Sr4GaON3 (Pbca): theory against experiment

Volume: calculated: r2SCAN 17.71 Å³/atom | expt.: 18.52 Å³/atom (150 K, diffraction)
Density: calculated: r2SCAN 4.98 g/cm³ | expt.: 4.764 g/cm³ (orthorhombic, single crystal, 150 K, calculated from X-ray cell)